Compound & Symmetry & System & Method & Atomic volume [A^3/atom] & experiment \\
\hline
AlCu₂Ta & P6₃/mmc & - & PET-OMat-S (machine-learned potential) & 14.4 & - \\
TiS2 & C2/m & - & GFN1-xTB (tight binding) & 21.0 & TiS2 (P-3m1): volume = 19.14 Å³/atom (diffraction) \\
LuNiGa5 & P4/mmm & +1.5% biaxial strain in the (001) plane & PET-MAD-S 1.6 (machine-learned potential) & 16.9 & - \\
triclinic niobium trisulfide & - & biaxial ε∥ = -0.8%, (001) plane & r2SCAN+D3(BJ) & 18.8 & - \\
Sr2NI & R-3m & - & HSE06 hybrid DFT & 26.9 & volume = 26.83 Å³/atom (diffraction) \\
CuGe₄Se₃Te₂ & I4mm & - & optB88-vdW & 24.8 & - \\
AsO₃Sc & R3m & - & HSE06 hybrid DFT & 14.6 & - \\
Ba₃CaO₈Pb₂ & P3̄m1 & - & r2SCAN meta-GGA & 18.5 & - \\